Computed values

lithiated spinel LiTiO$_{2}$ was studied in DFT (r2SCAN), where its net spin moment equals 0.0 μB per atom. Within DFT (PBEsol), Sc2WC2 (C2/m) is found to have a lowest principal resistivity ρ$_{min}$ at room temperature (phonon scattering only) of 29.82 uOhm cm, a ρ$_{max}$/ρ$_{min}$ over crystal directions of 2.04, a resistivity due to phonon scattering at 77 K, calculated with Ziman's formula of 3.34 uOhm cm, a relative temperature coefficient of the electron-phonon resistivity, d(ln ρ)/dT, at room temperature of 0.460 % per K, a Drude relaxation time at room temperature of 12.3 fs and a PBEsol plasma energy of 3.27 eV. Within DFT (r2SCAN), the (112) face of In$_{2}$GaAs$_{3}$ (I-4m2, #119) is found to have a surface energy of 0.8 J/m2. Within r2SCAN+rVV10, Cs$_{2}$Bi$_{2}$ZnS$_{5}$ (Pnma, #62) is found to have an enthalpy of formation of -1.0 eV/atom. The (011) surface of AgCdGaTe3 (C2221) was studied in r2SCAN+rVV10, where its surface energy equals 0.4 J/m2. AgAl$_{8}$ (I4/mmm, #139) was studied in DFT (r2SCAN), where its enthalpy of formation equals 0.0 eV/atom. The (101) surface of BaRu2Ge2 (Fddd) was studied in DFT (r2SCAN), where its E$_{vac}$ − E$_{F}$ equals 3.7 eV. Within Meep, on r2SCAN, Nd$_{5}$Pb$_{2}$Sn$_{2}$ (Cmce, #64) is found to have a photomask dense-line image contrast of 92.4 % and a mask ΔBF between two pitches of 14.6 nm. Within derived from AMSET without the carriers' screening of phonons (r2SCAN's bands fitted to HSE06's, with spin-orbit coupling), and from the phonons' Boltzmann equation (r2SCAN), Ag$_{2}$BeSnS$_{4}$ (I-42m, #121) is found to have a maximum n-type thermoelectric figure of merit at 600 K (κ$_{L}$ scaled from 300 K) of 0.382. MgBeSe2 (I-42d) was studied in r2SCAN+rVV10, where its max. principal κ$_{L}$ (300 K, BTE, r2SCAN) equals 19.42 W m⁻¹ K⁻¹. Within DFT (r2SCAN), the (10-12) surface of TmAgTe2 (P-3m1) is found to have a surface energy of 0.4 J/m2. Y$_{5}$CuTe$_{4}$ (C2/m, #12) was studied in r2SCAN+rVV10, where its theoretical energy band gap equals 0.0 eV. Rb2TeO3 (C2/m) was studied in hybrid DFT (HSE06), where its mean atomic volume equals 24 Å³ per atom. In the lab, Rb2TeO3 (C2/m) shows a volume of 22.73 Å³/atom (diffraction). Within r2SCAN+rVV10, Pb2As3O6Br (P21/m) is found to have a crystal density of 6.10 g/cm³, a decomposition energy ΔE$_{d}$ (compound minus competing phases) of -12 meV atom⁻¹ and a cohesive energy of 4.18 eV/atom. zinc-blende gallium(III) arsenide was studied in DFT (r2SCAN), where its crystal density equals 5.27 g/cm³, its decomposition energy ΔE$_{d}$ (compound minus competing phases) equals -450 meV atom⁻¹ and its cohesive energy equals 3.30 eV/atom. As measured, it has a density of 5307 kg/m³ (cubic, single crystal) and a cohesive energy of 146 kcal/mol, or 3.17 eV per atom. Ti$_{3}$CrAl$_{2}$ (P-3m1, #164) was studied in DFT (r2SCAN), where its K$_{0}$ equals 142 GPa. MgZn$_{3}$S$_{4}$ (P-43m, #215) was studied in DFT (r2SCAN), where its mean atomic volume equals 20 Å³ per atom. Within DFT (r2SCAN), Y$_{2}$Zn$_{3}$ (Cmcm, #63) is found to have a mean atomic volume of 21 Å³ per atom. Within DFT (r2SCAN), BiPdS (P213) is found to have a shear elastic modulus of 33 GPa and a Young's modulus E of 88 GPa. Within isotropic Eliashberg theory in r2SCAN, Heusler ScPd2In (Fm-3m) is found to have an isotropic Eliashberg T$_{c}$ of 0.4 K. Within hybrid DFT (HSE06), zircon-type ScAsO4 (I41/amd) is found to have a theoretical energy band gap of 6.0 eV. Within hybrid DFT (HSE06), Ga$_{8}$O$_{5}$(BO$_{4}$)(BO$_{3}$)$_{3}$ (Cm, #8) is found to have a net spin moment of 0.0 μB per atom. Within hybrid DFT (HSE06), anticotunnite rubidium sulphide is found to have a theoretical lowest direct bandgap of 3.11 eV and a bandgap calculated with spin–orbit coupling (SOC) of 3.11 eV. BeZnSi$_{2}$As$_{4}$ (I-4, #82) was studied in r2SCANh, where its theoretical lowest direct bandgap equals 1.88 eV, its bandgap calculated with spin–orbit coupling (SOC) equals 1.77 eV, its crystal density equals 4.45 g/cm³ and its decomposition energy ΔE$_{d}$ (compound minus competing phases) equals 11 meV atom⁻¹. Ca$_{6}$PbO$_{8}$ (Fm-3m, #225) was studied in DFT (r2SCAN), where its max. principal κ$_{L}$ (300 K, BTE, r2SCAN) equals 7.67 W m⁻¹ K⁻¹. Ti$_{2}$PtGa (I4/mmm, #139) was studied in DFT (r2SCAN), where its enthalpy of formation equals -0.8 eV/atom. Within r2SCAN+U, Fe2GeO4 (Fd-3m) is found to have a mean atomic volume of 11 Å³ per atom. As measured, Fe2GeO4 (Fd-3m) has a volume of 10.63 Å³/atom (diffraction). Within hybrid DFT (HSE06), LaCuSe$_{2}$ (P2$_{1}$/c, #14) is found to have a theoretical energy band gap of 1.7 eV. Within DFT (r2SCAN), monoclinic LaTaO4 (P21/c) is found to have a theoretical lowest direct bandgap of 4.08 eV and a bandgap calculated with spin–orbit coupling (SOC) of 3.93 eV. Within DFT (r2SCAN), manganese gallium nitride (Pm-3m, #221) is found to have an enthalpy of formation of -0.4 eV/atom. Within r2SCAN, for the best-conducting or the mean polarisation, SmTh3Sn12 (P4/mmm) is found to have an energy of the lowest-lying plasmon mode for the most conducting or the mean polarization of 14.64 eV. tetragonal silver indium diselenide (temperature: 300) was studied in DFT (r2SCAN), where its c-axis lattice thermal conductivity at room temperature from the Boltzmann transport equation with r2SCAN equals 0.84 W m⁻¹ K⁻¹. When it is measured, the thermal conductivity is 3 W/(m K) (chalcopyrite, 300 K).